Calculated properties

- rhombohedral perovskite lanthanum gallate, Nb at the La position, 1/6 substitution: HSE calculated widest DOS gap near the Fermi level E<sub>F</sub> 2.616 eV, calculated gap between the highest occupied and lowest unoccupied levels 1.895 eV, total spin magnetic moment of the cell 2 Bohr magnetons, maximum spin magnetic moment on a single atom 1.227 Bohr magnetons; vs measured: undoped LaGaO3 (Pnma): band gap = 4.4 eV
- lanthanum titanium trioxide (LaTiO<sub>3</sub>) in C2/m: PBEsol+DMFT highest long-lived on-site d-electron moment in the paramagnetic (PM) phase 0.144 Bohr magnetons, highest instantaneous on-site magnetic moment of the d electrons 1.286 Bohr magnetons, QP mass enhancement 1.283